We ran GW (G₀W₀@PBE) on RbCaF3 (Pm-3m) and found that its theoretical smallest direct gap is 10.18 eV. In experiments on it, the band gap is 10.9 eV. We ran GGA-PBE on hexagonal TaNb3N4 (P-6m2) ([11-20] axis strained uniaxially by -1.6%) and found that its density of states within about 0.2 eV of the Fermi level is 0.191 states/eV per atom, its energy relative to the unstrained cell is 4.497 meV/atom and its uniaxial stress, positive in tension is -8.382 GPa. We ran LDA on CaHfS3 (P3m1) and found that its energy of formation is -1.76 eV per atom. We ran LAK on tetragonal TiNiCuAl (P4mm) (remark: doubtful: it includes the strain energy of another functional's geometry) and found that its energy of formation is -0.33 eV per atom.